B4N3P (Pmm2, no. 25) by PBEsol -> mean atomic volume 7.2 A^3/atom
cubic perovskite SnPbO3 (Pm-3m, no. 221), started as Pm-3m by LDA -> calculated energy gap 1.26 eV [measured: SnPbO3 (Fd-3m): band gap 2.8 eV (powder, UV-vis diffuse reflectance)]
NbZrSr2O6 (P4/mmm, no. 123) by r2SCAN -> electronic density of states near the Fermi level (within about 0.2 eV) 0.221 states/eV per atom
W2ZnCdO8 (P2, no. 3), +1.6% biaxial strain in the (100) plane, other dimensions held by PBE (remark: doubtful) -> electron band mass 1.63 m_e
Te5Se7 (P1, no. 1) by PBEsol -> calculated energy gap 0.00 eV
Sn3TiS4Te4 (R3m, no. 160), -2.4% biaxial strain in the (0001) plane, other dimensions held by PBEsol -> average nearest-neighbor distance 2.602 Å, minimum first-shell distance around Sn 2.568 Å, maximum first-shell bond length around tin 2.625 Å
NbMg14Ca (P-6m2, no. 187), -0.8% biaxial strain in the (0001) plane by PBEsol -> strain perpendicular to the (0001) plane 0.324 %
NiSi (Pmmn, no. 59), +1.2% biaxial strain in the (010) plane by SevenNet-0 (machine-learned potential) (remark: doubtful: it relaxed to a cell whose proportions differ from the given one's by over 8%) -> strain energy per atom 1.369 meV atom⁻¹, average in-plane normal stress (+ tensile, − compressive) 1.272 GPa